DFT results

Compound, Space group, Case, observed, Functional, Remark, Result
HfTi3O8, Cm, "+2% biaxial strain in the (100) plane, other dimensions held", -, DFT-PBEsol, -, directionally averaged hole effective mass (harmonic mean) 1.409 m0; E_strain 11.57 meV atom⁻¹; mean in-plane normal stress in the tension-positive convention 7.192 GPa
B20 manganese silicide, "P2_13, no. 198", -, "ordered moment 0.4 μB (cubic B20, for Mn, helimagnetic ordered state)", DFT (LDA), -, average DOS within approximately ±0.2 eV of the Fermi level 0.662 states/eV per atom; spin polarization near the Fermi level -41.48 %; max. atomic spin moment ms 1.042 μ_B
W2ReS5Se, -, sheet, -, DFT (LDA), doubtful, work function Φ 4.03 eV
Nowotny–Juza lithium zinc nitride, -, "+1.6% biaxial strain parallel to (110), zero out-of-plane strain", unstrained LiZnN (F-43m): band gap 1.91 eV (at an unstated temperature), GW (G0W0@PBE), -, computed minimum direct band gap 1.187 eV
TiHfO4, "Cmmm, no. 65", -, -, DFT-PBEsol, -, directionally averaged hole effective mass (harmonic mean) 1.988 m0
AuGaTe2, "P4/nmm, no. 129", -, -, PBE+D3(BJ), -, ΔEf -0.17 eV per atom
AgBr (silver monobromide), "F-43m, no. 216", -, "AgBr (rock salt, Fm-3m): bulk modulus 40.6 GPa (298 K, adiabatic, ultrasonic pulse)", SevenNet-0 (machine-learned potential), -, K0 31 GPa
Ni, Fm-3m, -, "bulk modulus 190 GPa (polycrystal, 300 K)", DFT-PBEsol, -, K0 227 GPa
SiI3 (disilicon hexaiodide), "C2/m, no. 12", in the SiBr3 lattice, -, HSE06@PBE, -, computed Eg 3.03 eV
CeRu2Si2, I4/mmm, -1% biaxial strain in the (001) plane, -, SevenNet-0 (machine-learned potential), without LO-TO splitting, top zone-centre optical mode 351 1/cm
InGa3Al2N6, "P3m1, no. 156", -, -, DFT-PBE, -, mean atomic volume 12.1 A^3/atom
alpha-tin(II) oxide, "P4/nmm, no. 129", -, "formation enthalpy -280.7 kJ/mol, or -1.455 eV/atom (298 K)", DFT (LDA), -, ΔEf -1.51 eV per atom
Al2Cu, P-3m1, +2% biaxial strain in the (0001) plane, -, DFT (LDA), without LO-TO splitting, top zone-centre optical mode 347 1/cm
PbSi2N4, "P2_1/m, no. 11", -, -, PET-OMat-S (machine-learned potential), -, K0 157 GPa
TaFe2B4, "Immm, no. 71", -, -, PET-OMat-S (machine-learned potential), -, mean atomic volume 8.6 A^3/atom
beta-tin elemental silicon, "I4_1/amd, no. 141", -, -, DFT-PBE, -, wavenumber of the lowest-lying optical phonon at the Brillouin zone centre (negative if imaginary) 132.4 1/cm
Sn2SSe, P4/mmm, -0.8% uniaxial strain along [100], -, DFT-PBE, -, c 5.961 Å; volumetric mass density 5.494 g/cm^3; ⟨dNN⟩ 2.972 Å; d_min(Sn–first shell) 2.972 Å; maximum distance from Sn to its first-shell neighbors 2.981 Å; mean strain normal to the load axis 0.238 %
TiSiC2, "R3m, no. 160", -, -, RPBE, -, computed minimum direct band gap 1.425 eV
PbMgSSe, "R3m, no. 160", -, -, RPBE, -, computed Eg 1.94 eV
SbAgSn2Bi2, P-6m2, -, -, DFT-PBE, "doubtful: the k-mesh, or the interpolation on it, may be too coarse", average DOS within approximately ±0.2 eV of the Fermi level 0.484 states/eV per atom
anti-CdCl2-type dicesium oxide, "R-3m, no. 166", -1% (0001) biaxial strain, "unstrained Cs2O (R-3m): smallest direct gap 2.2 eV (powder, 4.2 K, optical absorption)", AM05, -, computed minimum direct band gap 1.429 eV
CuSnO2, "Imma, no. 74", in the CdSnO2 lattice, -, DFT (LDA), -, total magnetic moment per atom 0.00 μB/atom
HfW2TiO8, "Cmm2, no. 35", +0.75% (001) biaxial strain, -, PET-OMAD-S (machine-learned potential), -, mean atomic volume 11.4 A^3/atom
YNbO4 (yttrium orthoniobate), "P2/c, no. 13", -, "YNbO4 (monoclinic fergusonite, C2/c): band gap 4.55 eV (powder, UV-vis diffuse reflectance)", WC, -, computed minimum direct band gap 3.737 eV